DFT results

According to DFT (PBEsol), spinel Al2CdO4 (+1.6% strain applied along the [001] axis) has a volume per atom of 11 Å³/atom.

According to PET-OMat-S (machine-learned potential), NiFeSbBr [P3m1] (remark: doubtful: it relaxed to a cell whose proportions differ from the given one's by over 8%) has a volume per atom of 20 Å³/atom.

According to GFN1-xTB (tight binding), Ge9SnSi2 [Cm] has a volume per atom of 24 Å³/atom.

According to PET-MAD-S 1.6 (machine-learned potential), rock-salt TiN [Fm-3m] (+0.8% biaxial strain in the (111) plane) has a volume per atom of 10 Å³/atom. Measurements on unstrained TiN (Fm-3m) find a volume of 9.49 Å³/atom (diffraction).